Calculated properties

[DFT (LDA)] GeSSe in Pmm2, sheet, 1 layer (remark: doubtful): E_vac − E_VBM = 4.55 eV
[hybrid DFT (HSE06)] Mn₈Ga₃Ge in Amm2, #38: magnetization M = 2.62 μB/atom
[rVV10] Ge2BiSb3Te8 in Cm, neutral Te vacancy (site 7 of 8), 42-atom cell, from the pure elements: formation energy E_f = 1.56 eV
[SevenNet-l3i5 (machine-learned potential)] IrNiCu₄ in P4/mmm, #123: bulk modulus K = 178 GPa
[hybrid DFT (HSE06)] ZrPd2Cu, (100) film, about 8 Å thick ({110} on the underlying tetragonal axes), with Ag for the outermost Cu: work function φ = 4.10 eV
[hybrid DFT (HSE06)] TiRhCoZn (110) in F4̄3m, #216, 10.4 Å thick film (remark: doubtful: it includes the strain energy of another functional's geometry): γ_surf = 2.48 J m-2
[DFT-PBEsol] CaGaI₃ (110) in C2/m, #12, 12.9 Å thick film: E_vac − E_VBM = 5.82 eV
[SOGGA11] Ba6Ni5O15 in R32, Pt substituting for Ni (site 2 of 3), 1 in 5: calculated E_LUMO − E_HOMO = 0.066 eV
[hybrid DFT (HSE06)] ScTi₃ in P6₃/mmc, #194: electronic density of states near the Fermi level (within about 0.4 eV) = 0.703 states/eV per atom
[hybrid DFT (HSE06)] Ag₂HgSI₂ in Cmc2₁, #36: unit cell dimension a = 13.97 Å, b lattice parameter = 7.688 Å, c-axis lattice parameter = 7.275 Å, density ρ = 5.971 g/cm3, average nearest-neighbour interatomic distance = 2.607 Å, min. internuclear distance = 2.367 Å; vs observed: a = 13.844, b = 7.47, c = 7.103 Å (diffraction, on the paper's own axes); Ag2HgSI2 (orthorhombic): density 6.35 g/cm³ (X-ray density)
[hybrid DFT (HSE06)] V₃W₃Ge₂ (101̄0) in R32, #155, 7.9 Å thick film: calculated band gap = 0.00 eV
[DFT-PBEsol] FeNiAs in P31m, #157 (remark: not the ground state): electronic density of states near the Fermi level (within about 0.4 eV) = 0.804 states/eV per atom, spin polarization near E_F = -51.45 %, largest atomic spin magnetic moment = 1.536 μB
[DFT-PBEsol] ordered Hf₀.₅Ti₀.₅SiO₄ in Immm, #71, Si_Ti[0] defect, 48-site supercell: calculated largest gap near E_F = 1.493 eV, calculated E_LUMO − E_HOMO = 1.493 eV
[hybrid DFT (HSE06)] MnTi₂O₄ in I4₁/amd, #141, V_Mn[0] defect, 28-site supercell (remark: doubtful): net magnetic moment of the simulation cell (spin only) = 9.001 μB, largest atomic spin magnetic moment = 4.467 μB
[DFT-PBEsol] Cs3H2F in I4/mmm, (110) surface, 6.1 Å film: E_vac − E_VBM = 2.98 eV
[SevenNet-0 (machine-learned potential)] Ti₂Nb₃Ta₂C₇ in Cm, #8, Ta_Ti[0] defect (site 2 of 2), vs. pure elements, 42 atoms/cell: formation energy E_f = 0.64 eV
[DFT (LDA)] TiAu₂ in I4/mmm, #139: electronic density of states near the Fermi level (within about 0.4 eV) = 0.799 states/eV per atom, largest atomic spin magnetic moment = 0.006 μB
[WC] Ca₂NiCu in R3m, #160: volume = 24.7 A^3/atom
[DFT-PBEsol] K₂Sc₂Bi₂Se in I4/mmm, #139, Sb_Se defect, substituted fraction x = 1/5: electronic density of states near the Fermi level (within about 0.4 eV) = 0.330 states/eV per atom
[r²SCAN+SOC] Zr2Ni2Au in P4/mbm: electronic density of states near the Fermi level (within about 0.4 eV) = 0.657 states/eV per atom
[DFT (r2SCAN)] Ti2Ir13Rh in P42/mcm, middle pair: d_min(Rh–Rh) = 3.843 Å
[PET-MAD-S 1.6 (machine-learned potential)] Zn₃S₂Se in P6₃mc, #186, P_S defect (site 1 of 2), substituted fraction x = 1/16: energy of substitution = 2.10 eV
[DFT (r2SCAN)] SrCuInS₃ in Cmcm, #63: volume = 20.9 A^3/atom
[HISS] Hf₂Ti₅N₇ in R3̄m, #166, Pb_Ti defect (site 3 of 3), 20% Pb substitution: electronic density of states near the Fermi level (within about 0.4 eV) = 0.180 states/eV per atom